Simulation summary

Within HSE06, YP3O9 (Cc) is found to have a theoretical minimum direct energy gap of 7.71 eV and a theoretical electronic band gap E_g with SOC included of 7.66 eV.

Ca2InGaSe5 (Cmc21) was studied in HSE06, where its theoretical minimum direct energy gap equals 2.13 eV and its theoretical electronic band gap E_g with SOC included equals 1.95 eV.

PbHgNpBr6 (P-31c) was studied in HSE06, where its theoretical minimum direct energy gap equals 1.17 eV.

Within HSE06, KZnVCl6 (C2/c) is found to have a theoretical minimum direct energy gap of 3.02 eV.

double perovskite Nd2CoMnO6 was studied in HSE06 (remark: 4f levels left out), where its theoretical minimum direct energy gap equals 3.00 eV.

CaMgGe (P-62m) was studied in HSE06, where its theoretical minimum direct energy gap equals 0.26 eV, its theoretical electronic band gap E_g with SOC included equals 0.23 eV and its theoretical direct band gap with SOC equals 0.23 eV.

Within HSE06, Ca5SiO4(AsO4)2 (P212121) is found to have a theoretical minimum direct energy gap of 5.64 eV and a theoretical electronic band gap E_g with SOC included of 5.60 eV.

Experiment gives MgTa2O6 (P42/mnm) a band gap of 4.28 eV (absorption edge in optical transmission) and an optical gap of 4.28 eV (at an unstated temperature, from the absorption edge in transmission, on a single crystal). Within HSE06, MgTa2O6 (Pmn21) is found to have a theoretical minimum direct energy gap of 4.74 eV, a theoretical electronic band gap E_g with SOC included of 4.62 eV and a theoretical direct band gap with SOC of 4.69 eV.

Ce3AgGeS7 (P63) was studied in HSE06, where its theoretical minimum direct energy gap equals 2.96 eV.

RbCuNb3Cl9 (P-1) was studied in HSE06, where its theoretical minimum direct energy gap equals 1.61 eV and its theoretical electronic band gap E_g with SOC included equals 1.52 eV.

LiMgBeH5 (C2/c) was studied in HSE06, where its theoretical minimum direct energy gap equals 5.53 eV and its theoretical electronic band gap E_g with SOC included equals 4.92 eV.

Within HSE06, C13H9NO6 (P-1) is found to have a theoretical minimum direct energy gap of 3.01 eV and a theoretical electronic band gap E_g with SOC included of 2.99 eV.

CaFeO2Br (C2/m) was studied in HSE06, where its theoretical minimum direct energy gap equals 3.74 eV.

Mg2Mn3O8 (P63mc) was studied in HSE06, where its theoretical minimum direct energy gap equals 3.30 eV.

Within HSE06, K2BeSe2 (Ibam) is found to have a theoretical minimum direct energy gap of 3.98 eV and a theoretical electronic band gap E_g with SOC included of 3.76 eV.

KTlHg2F8 (P2/m) was studied in HSE06, where its theoretical minimum direct energy gap equals 3.62 eV, its theoretical electronic band gap E_g with SOC included equals 3.24 eV and its theoretical direct band gap with SOC equals 3.53 eV.

C28H34N4 (P-1) was studied in HSE06, where its theoretical minimum direct energy gap equals 3.51 eV and its theoretical electronic band gap E_g with SOC included equals 3.51 eV.

InNbF6 (R-3m) was studied in HSE06, where its theoretical minimum direct energy gap equals 4.81 eV and its theoretical electronic band gap E_g with SOC included equals 4.67 eV.

Within HSE06, Na3Li2NpO6 (C2/m) is found to have a theoretical minimum direct energy gap of 3.17 eV, a theoretical electronic band gap E_g with SOC included of 2.87 eV and a theoretical direct band gap with SOC of 2.88 eV.

Fr2NbI2Br4 (I4/mmm) was studied in HSE06, where its theoretical minimum direct energy gap equals 1.15 eV.

CeMnO(AsO4) (C2/c) was studied in HSE06, where its theoretical minimum direct energy gap equals 2.41 eV.

Within r2SCAN, ordered Hg0.8Cd0.2F2 (I4/m) is found to have a theoretical minimum direct energy gap of 1.81 eV and a theoretical electronic band gap E_g with SOC included of 1.46 eV.

VSbO2Br (P21/m) was studied in HSE06, where its theoretical minimum direct energy gap equals 3.01 eV and its theoretical electronic band gap E_g with SOC included equals 2.97 eV.

Within HSE06, HgInGaSe4 (I-4) is found to have a theoretical minimum direct energy gap of 1.68 eV, a theoretical electronic band gap E_g with SOC included of 1.53 eV and a theoretical direct band gap with SOC of 1.53 eV.